Computed values

formula  space group  case  lab value  theory  atomic volume [Å^3/atom]
hexagonal WC  P-6m2  +1.2% uniaxial strain along [0001]  unstrained WC (P-6m2): volume 10.38 Å³/atom (300 K, diffraction)  PBEsol  10.4
In2BPSb2  I-4m2  -  -  PET-OMAD-S (machine-learned potential)  25.4
calcite (CaCO3)  -  -  volume 12.22 Å³/atom (diffraction)  PET-MAD-S 1.6 (machine-learned potential)  12.3
C54 TiSi2  Fddd  at p = 6 GPa  TiSi2 (Fddd) at ambient pressure: volume 14.14 Å³/atom (diffraction)  PBEsol  13.3
cubic K2SiF6  Fm-3m  -  volume 14.99 Å³/atom (diffraction)  PET-OMat-S (machine-learned potential)  15.6
rock-salt CsF  -  at p = 6 GPa  CsF (Fm-3m) at ambient pressure: volume 27.11 Å³/atom (diffraction)  PET-MAD-S 1.6+D3(BJ) (machine-learned potential)  22.9
ZrMoC2  P-6m2  -  -  r2SCAN  11.4
Al2SbP  P-4m2  -  -  PET-OMAD-S (machine-learned potential)  24.4
ordered Sc0.5Ga0.5N  P3m1  -  -  PET-OMat-S+D3(BJ) (machine-learned potential)  12.9
β-cristobalite SiO2  I-42d  -  SiO2 (P3221): volume 13.03 Å³/atom (diffraction)  RPBE  14.7
6H-SiC  -  [0001] axis strained uniaxially by +1.5%  unstrained SiC (6-layer polytype, P63mc): volume 10.36 Å³/atom (diffraction)  PET-OMat-S (machine-learned potential)  10.6
Os  P6_3/mmc  -  volume 13.98 Å³/atom (diffraction)  PBEsol  13.9